First-principles data

| formula | space group | case | theory | remark | result | measured |
|---|---|---|---|---|---|---|
| SrIrAlO6 | P-31c | - | MS2 | doubtful: it includes the strain energy of another functional's geometry | formation energy -1.89 eV/atom | - |
| Sr2AlNbO6 | C2/m, monoclinic | lattice parameters set to Sr2TiNbO6 values | r²SCAN | - | calculated smallest direct gap 3.454 eV | - |
| C15 PuPt2 | - | - | LDA (VWN) | - | density of states within about 0.2 eV of the Fermi level 2.703 states/eV per atom; spin polarisation near the Fermi level 86.97 %; largest spin moment on one atom 4.878 μB | - |
| Al5WCo4 | P4/mmm, tetragonal | - | r²SCAN | - | volume 12.0 Å³/atom | - |
| Zr2WTi2C5 | R-3m, rhombohedral | P = 12 GPa | HSE | - | calculated band gap 0.00 eV | - |
| Nb3MnSi2Sn2 | P-6m2, hexagonal | - | r²SCAN | - | volume 18.5 Å³/atom | - |
| MoB | I41/amd, tetragonal | uniaxially strained by +3% along [001] | GGA-PBEsol | - | volume 10.3 Å³/atom | unstrained MoB (I41/amd): volume = 10.23 Å³/atom (diffraction) |
| Fe2Ru9Cu | P4/mmm, tetragonal | -0.75% isotropic strain within the (001) plane | MACE-MPA-0 (machine-learned potential) | - | energy relative to the unstrained cell 1.821 meV/atom; mean in-plane stress, positive in tension -2.945 GPa | - |
| Cr7Ga | I4/mmm | - | BLYP | doubtful: it includes the strain energy of another functional's geometry | formation energy 0.10 eV/atom | - |
| HgMnF6 | C2/m | - | HSE | - | net magnetic moment 0.38 μB/atom | - |
| ZnInGaSe3Te | P1, triclinic | P1 atomic arrangement with 67% mixed pairs | HSE | - | volume 28.0 Å³/atom | - |
| Ti2NbNi3Cu3Al3 | Imm2, orthorhombic | P = 5 GPa | GGA-PBEsol | - | density of states within about 0.4 eV of the Fermi level 0.374 states/eV per atom | - |
| Cd3Dy | I4/mmm, tetragonal | uniaxially strained by +2.4% along [110] | GGA-PBEsol | - | density of states within about 0.4 eV of the Fermi level 1.649 states/eV per atom; energy relative to the unstrained cell 1.442 meV/atom; uniaxial stress, positive in tension 0.965 GPa | - |
| RuBi6O12 | R-3, rhombohedral | - | MVS | - | net magnetic moment 0.11 μB/atom | - |
| ReRuIr4 | P2/m | - | DFT-LDA | - | density of states within about 0.2 eV of the Fermi level 0.773 states/eV per atom | - |
| Zr5Te4 | I4/m, tetragonal | -1.5% isotropic strain within the (001) plane | CHGNet 0.3.0 (machine-learned potential) | - | volume 25.5 Å³/atom | unstrained Zr5Te4 (I4/m): volume = 24.74 Å³/atom (293 K, diffraction) |
| MgCd2ZnTe4 | P-42m | - | GAM | - | volume 35.9 Å³/atom | - |
| K2Ti4O9 | C2/m, monoclinic | P = 16 GPa | GGA-PBEsol | - | volume 11.2 Å³/atom | - |
| Hf6AlGaN | P3m1, trigonal | - | r²SCAN | - | bulk modulus 133 GPa | - |
| Zr3Bi2P | Cmcm | - | PET-OMAD-S (machine-learned potential) | without LO-TO splitting | highest zone-center phonon frequency 325 cm-1 | - |
| Pd2MnGa | Fm-3m, cubic | lattice parameters set to Co2MnGa values | DFT-LDA | - | net magnetic moment 0.90 μB/atom | - |
| SrSi6 | P4/mmm, tetragonal | - | PET-OMat-S (machine-learned potential) | doubtful: it relaxed to a cell whose proportions differ from the given one's by over 8% | formation energy 0.20 eV/atom | - |
| LaIr2SnSi | I4mm, tetragonal | - | r²SCAN | - | formation energy -0.88 eV/atom | - |
| Ba2CaO3 | P-3m1 | - | OFR2 | - | formation energy -2.70 eV/atom | - |
| Zr4NiCu | I422, tetragonal | - | r²SCAN | - | volume 18.6 Å³/atom | - |
| TiWMoCo | Imm2, orthorhombic | - | PBEsol+DMFT | - | largest lasting moment of a d shell in the paramagnet 0.477 μB; largest instantaneous moment of a d shell 1.728 μB; mass enhancement of the quasiparticles 1.422 | - |
| MgNb3Ir2NiIn2 | Amm2, orthorhombic | - | r²SCAN+rVV10 | - | volume 16.5 Å³/atom | - |
| MgSnS2 | P4/nmm, tetragonal | lattice parameters set to MgSnSe2 values | r²SCAN | - | reflectance at 589 nm 33.95 %; refractive index at 589 nm 3.500; refractive index at 193 nm 1.873; extinction coefficient at 193 nm 1.576 | - |
| ordered Ba0.5Sr0.5ZrO3 | Imm2, orthorhombic | uniaxially strained by -2% along [100] | r²SCAN | - | volume 14.3 Å³/atom | - |
| Mn2PtPdNi2 | P4/mmm, tetragonal | P = 6 GPa | HSE | - | net magnetic moment 1.75 μB/atom | - |
| Sb3AuO6 | P2/m, monoclinic | - | GGA-PBEsol | doubtful: the gap is so narrow that the bands may be inverted | mean electron effective mass 0.93 m_e | - |
| ScAg3As2O8 | C2/m, monoclinic | (100)-plane biaxial strain: +2.4%, cell clamped out of plane | HSE | - | mean distance to the nearest neighbour 1.853 Å; shortest distance from Sc to its first shell of neighbours 2.085 Å; longest distance from Sc to its first shell of neighbours 2.169 Å | - |